* Sr2OPo (P4/nmm): HISS theoretical smallest direct gap 2.958 eV, hole mass (harmonic mean over directions) 0.465 m_e
* Cd2MgCl6 (C2/m): rVV10 theoretical smallest direct gap 3.469 eV
* TaKN2 (I-42d): HSE06 theoretical smallest direct gap 3.670 eV; vs expt.: TaKN2 (Pbca): band gap 2.5 eV (powder, diffuse reflectance)
* rhodium(III) bromide (C2/m), isolated sheet, 4 ML: HISS theoretical smallest direct gap 3.397 eV
* (010) MoLuO4Cl surface (P-1), slab thickness = 11.9 Å: r2SCAN theoretical smallest direct gap 3.172 eV
* (11-20) ordered BaSe0.5Te0.5 surface (R-3m), slab thickness = 19.0 Å: HSEsol theoretical smallest direct gap 2.203 eV
* MgI2 (P3m1), sheet, 4 layers: GW (G0W0@r2SCAN) theoretical smallest direct gap 6.154 eV
* (110) SnPo surface (F-43m), slab thickness = 12.7 Å: PBEsol theoretical smallest direct gap 0.632 eV
* (010) AlScY2O6 surface (P2_1/c), slab thickness = 5.5 Å: r2SCAN theoretical smallest direct gap 3.727 eV
* Rb5H3Cl2 (C2/m): HSE06 theoretical smallest direct gap 4.344 eV
* (110) Ga2InSb3 surface (Cmc2_1), slab thickness = 8.6 Å: r2SCAN+D4+SOC theoretical smallest direct gap 1.266 eV
* (11-20) Cu2MgSe2 surface (R-3m), slab thickness = 7.8 Å: HSE06 theoretical smallest direct gap 1.809 eV